| Crystal | Symmetry | System | Functional | Volume [Å³/atom] | experimental value |
|---|---|---|---|---|---|
| tetragonal Pt₃Fe | P4/mmm | 4.5 GPa | DFT (PBEsol) | 14.0 | Pt3Fe (Pm-3m) at ambient pressure: volume 14.42 Å³/atom (diffraction) |
| Pb2MgSeTe2 | I4mm | - | r2SCAN meta-GGA | 30.4 | - |
| rhombohedral AlInO₃ | R3m | - | rSCAN | 11.3 | - |
| monoclinic FeTeO₃F | P2₁/c | - | PBE+U | 13.9 | volume 13.11 Å³/atom (293 K, diffraction) |
| CuAu-ordered Ga₂PAs | - | - | GFN1-xTB (tight binding) | 23.2 | - |
| monoclinic Pb₂Au₄P₃Sb | Cm | under uniaxial strain of +2% in the [100] direction | DFT (PBEsol) | 22.9 | - |
| InGaAsSb | Pmm2 | +3% biaxial strain in the (001) plane | DFT (PBEsol) | 29.2 | - |
| monoclinic SnSSe | Cm | -1% (001) biaxial strain | PET-OMat-S+D3(BJ) (machine-learned potential) | 24.0 | - |
| monoclinic Pd₃Pt₂Mn₅ | P2/m | +1.2% (010) biaxial strain | DFT (PBE) | 15.4 | - |
| cubic NbKO₃ | - | +3% (001) biaxial strain | DFT (PBE) | 13.7 | unstrained NbKO3 (P4mm): volume 12.98 Å³/atom (diffraction) |
| AgCs₂SbCl₆ double perovskite | - | +2% (110) biaxial strain | PBEsol+D3(BJ) | 28.9 | unstrained AgCs2SbCl6 (Fm-3m): volume 30.32 Å³/atom (213 K, diffraction) |
| monoclinic NaHZr₂O₅ | Cm | - | SevenNet-0 (machine-learned potential) | 13.3 | - |